Q: What does GGA-PBEsol give for Li6Sb2Se5S (P1)?
A: The theoretical band gap is 1.71 eV.

Task: estimate the r²SCAN result for ZrNiAl (P-62m).
Answer: theoretical band gap 0.00 eV

Q: What does HSE06@PBE give for InGaO3(0001) (R-3) (film thickness 19.1 Å)?
A: The theoretical band gap is 3.04 eV.
When bulk InGaO3 (β-Ga2O3 type, C2/m) is measured, the band gap is 3.3 eV (approximate).

Task: estimate the HSE06@PBE result for ordered Cd0.5Zn0.5Se (R3m).
Answer: theoretical band gap 1.43 eV
In the lab, Cd0.5Zn0.5Se (alloy, F-43m) shows a band gap of 2.1 eV (experimental value quoted from Adachi's 2009 compilation).

Task: estimate the HSE result for In2S3 (Imm2).
Answer: theoretical band gap 1.75 eV
Experimentally, In2S3 (I41/amd) has a band gap of 2.12 eV (powder, optical characterisation).

Q: What does HSE06@PBE give for a two-dimensional crystal of Sb2Se3 (Pnma) (1L)?
A: The theoretical band gap is 1.34 eV.
Measurements on bulk Sb2Se3 (Pnma) find a band gap of 1.2 eV (300 K).

Q: What does PBE0@PBE give for a two-dimensional crystal of Mg2Sb2Se3S3?
A: The theoretical band gap is 2.55 eV.

Q: What does vdW-DF-cx give for Ge3C (P3m1)?
A: The theoretical band gap is 0.00 eV.

Task: estimate the GW (G0W0@PBE) result for CsTlTiF6 (P3m1).
Answer: theoretical band gap 7.82 eV

Task: estimate the GGA-PBE result for GaAlAsSb(11-20) (R3m) (film thickness 8.5 Å).
Answer: theoretical band gap 0.91 eV

Q: What does GGA-PBE give for PdNiSi2(010) (Pmc2_1) (film thickness 11.7 Å)?
A: The theoretical band gap is 0.00 eV.

Task: estimate the GGA-PBEsol result for the (100) surface of TiO2(B) (C2/m) (11.7 Å film).
Answer: theoretical band gap 2.79 eV
Measurements on bulk TiO2 (bronze, TiO2(B), C2/m) find a band gap of 3.15 eV.

Q: What does DFT-LDA give for a (001)-cut slab of NiH (thickness ≈ 9 Å, Li substituted for the outermost Ni)?
A: The theoretical band gap is 0.00 eV.

Task: estimate the DFT-LDA result for the (11-20) surface of SrPtAs (P63/mmc) (4.3 Å film).
Answer: theoretical band gap 0.00 eV
In the lab, bulk SrPtAs (P63/mmc) shows a band gap of 0 eV (a metal, no gap).

Q: What does GGA-PBE give for Pt6STe5(010) (Cm) (film thickness 11.7 Å)?
A: The theoretical band gap is 0.00 eV.

Task: estimate the GGA-PBEsol result for Mn (Im-3m) (remark: doubtful).
Answer: theoretical band gap 0.00 eV
In the lab, Mn (phase not stated) shows a band gap of 0 eV (a metal, no gap).